compound & space group & system & functional & enthalpy of formation [eV per atom] & observed \\
\hline
monoclinic Ni$_5$O$_6$ & C2/m, #12 & - & DFT (r2SCAN) & -1.10 & - \\
cubic Al$_6$Mg$_4$O$_{12}$S & I$\bar{4}$3m, #217 & - & DFT (r2SCAN) & -3.09 & - \\
rhombohedral Ta$_2$Cr$_2$O$_{11}$ & R$\bar{3}$m, #166 & - & r2SCAN+rVV10 & -2.38 & - \\
InGe2Te3 & Immm & - & r2SCAN+rVV10 & -0.13 & - \\
Bi3In5Se12 & Ia-3d & - & HSE06+D3 & -0.47 & - \\
ScMg2Zn & I4/mmm & - & DFT (r2SCAN) & -0.19 & - \\
Zr2C & R-3m & - & DFT (r2SCAN) & -0.72 & - \\
rhombohedral CaMgO$_2$ (calcium magnesium oxide) & R$\bar{3}$m, #166 & - & DFT (r2SCAN) & -3.00 & - \\
NaInSe2 & R-3m & - & DFT (r2SCAN) & -1.01 & - \\
RuAsSe & P21/c & - & DFT (r2SCAN) & -0.48 & - \\
As1 Nd1 Rh2 & Cmcm, orthorhombic & - & DFT (r2SCAN) & -0.97 & - \\
tetragonal Sb$_2$OS$_2$ (antimony oxysulfide) & P4/nmm, #129 & - & r2SCAN+rVV10 & -0.63 & - \\
orthorhombic Al$_3$Zr$_2$ & Fdd2, #43 & - & r2SCAN+rVV10 & -0.57 & formation enthalpy -298 kJ/mol (orthorhombic Al3Zr2 type (oF40), 298 K, solution calorimetry in liquid Al) \\
cubic Rh$_2$Mg$_3$Li & Fd$\bar{3}$m, #227 & - & DFT (r2SCAN) & -0.32 & - \\
hexagonal CuLi$_2$As & P6$_3$/mmc, #194 & - & optB86b-vdW & -0.53 & - \\
SrRhBi2 & Immm & - & DFT (r2SCAN) & -0.57 & - \\
triclinic Zr$_7$O$_{11}$N$_2$ & P1, #1 & - & DFT (r2SCAN) & -3.37 & - \\
rhombohedral MgHfO$_3$ (magnesium hafnate) & R3c, #161 & - & hybrid DFT (HSE06) & -3.27 & - \\
D8m Cr$_5$Si$_3$ & - & without spin polarization & DFT (r2SCAN) & -0.13 & Cr5Si3 (I4/mcm): formation enthalpy -50.5 kcal/mol (298 K) \\
D03 GaFe$_3$ & Fm$\bar{3}$m, #225 & - & DFT (r2SCAN) & -0.06 & - \\
orthorhombic In$_3$Zr$_2$Mg & Cmmm, #65 & - & DFT (r2SCAN) & -0.40 & - \\
geversite (platinum diantimonide) & - & - & DFT (r2SCAN) & -0.53 & formation enthalpy -159.6 kJ/mol (powder, high-temperature direct synthesis calorimetry) \\
monoclinic Ca$_3$ZnV$_4$P$_8$O$_{32}$ & C2/m, #12 & - & r2SCAN+U & -2.66 & - \\
cubic AlSc$_3$O & Pm$\bar{3}$m, #221 & - & DFT (r2SCAN) & -1.56 & - \\
Ba3MgNb2O9 & P63/mmc & - & DFT (r2SCAN) & -3.20 & - \\
trigonal Mo$_{32}$SeS$_{63}$ & P3m1, #156 & - & r2SCAN+rVV10 & -0.99 & - \\
NaNbO3 & R3c & - & hybrid DFT (HSE06) & -2.59 & NaNbO3 (Pbcm): formation enthalpy -1315.9 kJ/mol (298 K) \\
tetragonal Be$_7$Cd$_8$HgO$_{16}$ & I$\bar{4}$, #82 & - & r2SCANh & -1.81 & - \\
trigonal Fe$_4$NbTi & P$\bar{3}$m1, #164 & - & DFT-PBEsol & -0.25 & - \\
tetragonal Fe$_4$Zr$_4$Ge$_7$ & I4/mmm, #139 & - & DFT (r2SCAN) & -0.51 & - \\
TaZn2 & P63/mmc & - & DFT (r2SCAN) & -0.16 & - \\
orthorhombic Mg$_5$Sc & Cmmm, #65 & - & DFT (r2SCAN) & -0.01 & - \\